Calculated properties

rock-salt lead selenide / PBEsol / polycrystalline shear modulus in the Voigt-Reuss-Hill approximation 29.03 GPa / VRH Young's modulus 73.19 GPa / elastic tensor component C11 127.8 GPa / elastic tensor component C12 12.56 GPa / elastic tensor component C44 17.64 GPa / Poisson's ratio (Voigt–Reuss–Hill average) 0.261 [measured: shear modulus 25.9 GPa (clausthalite), Young's modulus 64.8 GPa, C11 123.7 GPa (300 K), C12 19.3 GPa (300 K), C44 15.9 GPa (300 K), Poisson's ratio 0.28]